Computed values

HSE12s gives monoclinic BaPtMnGa (Cm) a density of states within about 0.4 eV of the Fermi level of 0.426 states/eV per atom, a spin polarisation near the Fermi level of 4.61 % and a largest spin moment on one atom of 4.463 μB. DFT (r2SCAN) predicts that a silver-on-titanium substitution in GdFeO3-type LaTiO$_3$ (sublattice concentration 1/8) has a density of states within about 0.4 eV of the Fermi level of 0.388 states/eV per atom. DFT-PBEsol predicts that an antimony-on-cobalt substitution in full-Heusler MnCo$_2$Al (sublattice concentration 1/16) has a density of states within about 0.4 eV of the Fermi level of 0.558 states/eV per atom, a spin polarisation near the Fermi level of 59.45 %, a net spin moment of the cell of 34 μB and a largest spin moment on one atom of 2.720 μB. rVV10 gives a bromine-on-selenium substitution (6-fold site) in rhombohedral As$_8$Se$_3$ (R$\bar{3}$m) (sublattice concentration 1/12) a density of states within about 0.4 eV of the Fermi level of 0.216 states/eV per atom. DFT (r2SCAN) gives hexagonal BaRh$_6$Ge$_4$ (P$\bar{6}$m2) a density of states within about 0.4 eV of the Fermi level of 0.399 states/eV per atom. r2SCAN+D3(BJ) predicts that a germanium-on-arsenic substitution (site 2 of 3) in triclinic In$_6$As$_5$Sb (P$\bar{1}$) (sublattice concentration 1/10) has a density of states within about 0.4 eV of the Fermi level of 0.460 states/eV per atom. hybrid DFT (HSE06) predicts that a neutral antimony vacancy (5-fold site) in tetragonal La$_2$Pd$_4$AgSb$_3$ (P$\bar{4}$m2) (30-atom simulation cell) has a density of states within about 0.4 eV of the Fermi level of 0.347 states/eV per atom. HLE17 gives rock-salt CrN (Fm$\bar{3}$m) (remark: not the ground state) a density of states within about 0.4 eV of the Fermi level of 0.331 states/eV per atom, a spin polarisation near the Fermi level of 84.10 % and a largest spin moment on one atom of 3.016 μB. When it is measured, the ordered moment is 2.4 μB (for Cr, in the orthorhombic phase below the Néel point, by neutron diffraction). DFT-PBEsol predicts that triclinic ordered InP$_{0.5}$Sb$_{0.5}$ (P$\bar{1}$) has a density of states within about 0.4 eV of the Fermi level of 0.328 states/eV per atom. DFT-PBEsol gives a neutral ruthenium-on-vanadium antisite in tetragonal VRu$_4$Si$_3$ (P4/mmm) (32-atom simulation cell) a density of states within about 0.4 eV of the Fermi level of 0.610 states/eV per atom, a spin polarisation near the Fermi level of 33.20 %, a net spin moment of the cell of 2.1 μB and a largest spin moment on one atom of 0.868 μB. r2SCAN+SOC gives a boron-on-carbon substitution in hexagonal Hf$_4$C$_2$AsTe (P$\bar{6}$m2) (sublattice concentration 1/8) a density of states within about 0.4 eV of the Fermi level of 0.342 states/eV per atom. HISS gives a silicon-on-carbon substitution (6-fold site) in rhombohedral Al$_8$C$_3$N$_4$ (R$\bar{3}$m) (sublattice concentration 1/9) a density of states within about 0.4 eV of the Fermi level of 0.069 states/eV per atom.